Measurements on ZrNi2Si2 (I4/mmm) find a volume of 13.61 Å³/atom (diffraction). MACE-MPA-0 (machine-learned potential) gives ZrNi2Si2 (I4/mmm) an average volume per atom of 13.8 Å³/atom.

DD-r²SCANH gives CH7N7O4 (Pc) (external pressure of 4 GPa) a calculated min. direct gap of 5.119 eV.

MACE-MPA-0 (machine-learned potential) predicts that Ag5Pt2 (I4/mmm) (same cell size and shape as Ag5Cu2) has an incompressibility of 153 GPa.

HSE06 gives Ag2CeN2 (P-3m1) (+2.4% biaxial (0001) strain at constant perpendicular cell length) (remark: doubtful) a calculated band gap of 0.65 eV.

HISS predicts that Cd2SeTe (P3m1) has a calculated band gap of 1.41 eV.

WC predicts that As3B2In2Sb (Fmm2) has an electronic density of states near the Fermi level (within about 0.2 eV) of 0.086 states/eV per atom.

r²SCAN+D3(BJ) gives C4H5N3Se5 (P-1) a total (electronic + ionic) dielectric constant of 7.2.

r2SCAN predicts that B2MoV (Amm2) has a formation enthalpy of -0.73 eV atom⁻¹.